Calculations on C11b Cr2Al [I4/mmm] (at 2 GPa) with LDA yield a D(E) averaged from about 0.2 eV below to about 0.2 eV above EF of 0.859 states/eV per atom and a Fermi velocity averaged over the Fermi surface of 2.737 10⁵ m/s.
Calculations on SnBiTe3 [P21/m] with GAM yield a D(E) averaged from about 0.2 eV below to about 0.2 eV above EF of 0.441 states/eV per atom.
With optPBE-vdW, we obtain for Hf3Zr3PtLi [R3] a D(E) averaged from about 0.2 eV below to about 0.2 eV above EF of 1.414 states/eV per atom.
With LDA, we obtain for CeNi2P2 [I4/mmm] (remark: doubtful: the average over energy may be far from the value at the Fermi level itself, and can even change the other way) a D(E) averaged from about 0.2 eV below to about 0.2 eV above EF of 1.213 states/eV per atom.
Calculations on PbO2 [Fm-3m] (at 3 GPa) with PBEsol yield a D(E) averaged from about 0.2 eV below to about 0.2 eV above EF of 0.265 states/eV per atom and a Fermi velocity averaged over the Fermi surface of 2.196 10⁵ m/s.
With r2SCAN, we obtain for SrIrGe₃ [I4mm, tetragonal] a D(E) averaged from about 0.2 eV below to about 0.2 eV above EF of 0.323 states/eV per atom.
With PBEsol, we obtain for B20-type MnGe (+2% biaxial strain in (111), no Poisson relaxation) a D(E) averaged from about 0.2 eV below to about 0.2 eV above EF of 0.559 states/eV per atom, a near-EF spin polarization of -3.22 %, a largest single-site spin moment (m_max) of 2.122 μB, an energy difference ΔE with respect to the unstrained lattice of 10.15 meV atom⁻¹ and a mean in-plane stress σ∥ (positive = tensile) of 6.479 GPa. As measured, MnGe (P213) has an ordered moment of 1.81 μB (for Mn, in a model of a helix of constant moment, at 1.8 K, by neutron diffraction, on a powder).
Calculations on W2S3 [P21/m] with GFN1-xTB (tight binding) yield a D(E) averaged from about 0.2 eV below to about 0.2 eV above EF of 0.287 states/eV per atom.